First-principles data

MACE-MPA-0 (machine-learned potential) run on tetragonal InN₃ScY (space group I4mm) finished: bulk elastic modulus = 145 GPa
DFT-PBE run on tetragonal CeO₂ (space group I4₁/amd) finished: bulk elastic modulus = 120 GPa [expt.: CeO2 (Fm-3m): bulk modulus 220 GPa (powder, high-pressure synchrotron X-ray diffraction)]